At the HSEsol level, Rb16K7CuRh8Cl48 [Cm] shows an atomic volume of 31.7 Å^3/atom.
At the r²SCAN level, the (20-1) face of RhBi8Lu7O32 [C2] (remark: may be polar) shows a surface energy γ of 1.01 J/m².
According to r²SCAN, Pt8Ge [I4/mmm] has a magnetic moment per atom of 0.00 Bohr magnetons per atom.
At the r²SCAN level, the (110) face of Cu3AsS4 [P-43m] (remark: on the CuS side of (110), O next to Cu, H to S) shows a r2SCAN H2O(g) dissociative chemisorption barrier of 0.82 eV, a H2O dissociation barrier relative to the adsorbed molecule at the r2SCAN level of 1.33 eV, a r²SCAN transition state energy for dissociative chemisorption of H2O of 0.823 eV and an adsorption energy ΔE_ads of H2O dissociated into neighboring fragments, calculated with r2SCAN of 0.76 eV.
At the rev-vdW-DF2 level, MnBi2Te4 [R-3m] shows a maximum local magnetic moment of 4.21 μB, a Js of 0.00 T and an energy gain of the FM state over the most stable alternative spin configuration of -21 meV per magnetic atom. In the lab, MnBi2Te4 (R-3m) shows an ordered moment of 4.04 μB (for Mn, 10 K, neutron powder diffraction).
According to HSE, trigonal NbLiO3 has a calculated smallest valence-to-conduction band separation at the same k-point of 5.10 eV. When NbLiO3 (R3c) is measured, the smallest direct gap is 3.9 eV (single crystal, 298 K, direct transition).
At the r²SCAN level, ZnIrHf [Cmcm] shows a magnetic moment per atom of 0.00 Bohr magnetons per atom.
According to r²SCAN, sulvanite-type TaCu3Se4 [P-43m] has a lowest antisite pair formation energy of 3.35 eV.